{"compound": "silver(I) arsenate (Ag₃AsO₄)", "space_group": "P-43n", "system": "at 4 GPa", "expt.": "Ag3AsO4 (P-43n) at ambient pressure: volume = 14.31 Å³/atom (diffraction)", "method": "SG4", "average volume per atom [Å3/atom]": 13.6}
{"compound": "ZrSnPt₃Se₁₀", "space_group": "P3m1", "system": "-0.8% biaxial strain in the (0001) plane", "method": "GFN1-xTB (tight binding)", "remark": "doubtful: it relaxed to a cell whose proportions differ from the given one's by over 8%", "average volume per atom [Å3/atom]": 19.9}
{"compound": "Ba4Co4SiGe3", "space_group": "I4mm", "method": "DFT (PBEsol)", "average volume per atom [Å3/atom]": 25.6}
{"compound": "germanium(IV) sulfide (GeS₂)", "space_group": "P2₁/c", "expt.": "GeS2 (I-42d): volume = 22.88 Å³/atom (diffraction)", "method": "r2SCAN+D3(BJ)", "average volume per atom [Å3/atom]": 24.1}
{"compound": "CaCu₃O₄", "space_group": "Cmmm", "system": "-1% uniaxial strain along [010]", "method": "r2SCAN meta-GGA", "average volume per atom [Å3/atom]": 11.9}
{"compound": "V₃Ir₂", "space_group": "P4/mmm", "method": "r2SCAN meta-GGA", "average volume per atom [Å3/atom]": 13.6}
{"compound": "Cu2MoSe4", "space_group": "Ama2", "method": "rev-vdW-DF2", "average volume per atom [Å3/atom]": 19.7}
{"compound": "indium tantalate (InTaO₄)", "space_group": "Cmcm", "system": "-0.8% biaxial strain in the (001) plane", "expt.": "unstrained InTaO4 (P2/c): volume = 11.98 Å³/atom (diffraction)", "method": "DFT (PBEsol)", "average volume per atom [Å3/atom]": 14.6}
{"compound": "Sn₃Pb₂Si₃", "space_group": "P3m1", "system": "at 4 GPa", "method": "PBEsol+D3", "average volume per atom [Å3/atom]": 28.3}
{"compound": "In2Al3PAs4", "space_group": "Imm2", "method": "MACE-MPA-0 (machine-learned potential)", "average volume per atom [Å3/atom]": 25.1}
{"compound": "ScZrP₂", "space_group": "P4/mmm", "method": "DFT (PBEsol)", "average volume per atom [Å3/atom]": 18.0}
{"compound": "Ag₂SiSe₂S", "space_group": "Cmc2₁", "method": "DFT (PBEsol)", "average volume per atom [Å3/atom]": 22.5}
{"compound": "Ag3CuAl6", "space_group": "P3m1", "method": "DFT (PBEsol)", "average volume per atom [Å3/atom]": 16.8}
{"compound": "Pd₃Ni₃GeSi₅", "space_group": "P4mm", "method": "r2SCAN+rVV10", "average volume per atom [Å3/atom]": 13.0}
{"compound": "NaNbS₂", "space_group": "P-6m2", "expt.": "NaNbS2 (P63/mmc): volume = 17.81 Å³/atom (diffraction)", "method": "HISS+SOC", "average volume per atom [Å3/atom]": 17.6}
{"compound": "AsSO", "space_group": "I4/mmm", "method": "r2SCAN meta-GGA", "average volume per atom [Å3/atom]": 15.0}